Task: estimate the MACE-MPA-0 (machine-learned potential) result for ZnSnO2 (space group P4/nmm, no. 129) (remark: doubtful: it includes the strain energy of another functional's geometry).
Answer: ΔEf -1.30 eV per atom

Q: What does PBE give for Y2Sc2AlIn3N8 (space group P2, no. 3) (-0.75% uniaxial deformation along [001])?
A: The maximum first-shell Sc–neighbour separation r_max is 2.353 Å and the average transverse strain is 0.181 %.

Q: What does PBEsol give for Zn2GeSiN4 (space group P2_1, no. 4) ((001) plane strained biaxially by +3%)?
A: The conduction-band effective mass is 0.24 m_0.

Q: What does SevenNet-0+D3(BJ) (machine-learned potential) give for In3GaTe2Se2 (space group P3m1, no. 156) (uniaxial ε_[1-100] = +1%, ε⊥ = 0)?
A: The strain-induced change in total energy is 0.464 meV per atom and the uniaxial normal stress (compression negative) is 0.486 GPa.

Task: estimate the PBEsol result for TiCr2Ge6 (space group C222).
Answer: average DOS within approximately ±0.2 eV of the Fermi level 0.411 states/eV per atom, spin polarization P close to the Fermi level -5.58 % and largest local magnetic moment (spin contribution) 1.069 Bohr magnetons

Q: What does PBEsol give for Bi4AsO4I (space group C2/m, no. 12)?
A: The mean atomic volume is 19.5 Å³ per atom.

Task: estimate the r2SCAN+D3(BJ) result for ordered ZrSe0.5Te1.5 (space group Pm, no. 6) (at the lattice parameters of Mo2SeTe3).
Answer: average DOS within approximately ±0.4 eV of the Fermi level 0.408 states/eV per atom

Task: estimate the PBEsol result for HgSrN (space group P4_2/mmc, no. 131).
Answer: average DOS within approximately ±0.2 eV of the Fermi level 0.326 states/eV per atom

Q: What does PBE give for zinc-blende SiGe (space group F-43m) (remark: without LO-TO splitting)?
A: The top zone-centre optical mode is 399 cm⁻¹.
Experimentally, Si0.5Ge0.5 (diamond-type random alloy, Fd-3m) has a highest zone-centre phonon of 490 cm⁻¹ (film, 300 K, Raman scattering).

Q: What does PBEsol give for ordered Sn0.75Ge0.25 (space group C2/m, no. 12) (+0.75% uniaxial deformation along [100])?
A: The maximum first-shell Sn–neighbour separation r_max is 3.116 Å and the average transverse strain is -0.235 %.

Task: estimate the LDA result for CuCdO2 (space group P3m1, no. 156) (at the lattice parameters of CuZnO2) (remark: doubtful).
Answer: mean distance d_avg of the 4 nearest atoms from the Cd site 2.045 Å

Q: What does PBEsol give for TiW (space group Pm-3m, no. 221) (+2.4% uniaxial deformation along [111])?
A: The calculated energy band gap is 0.00 eV.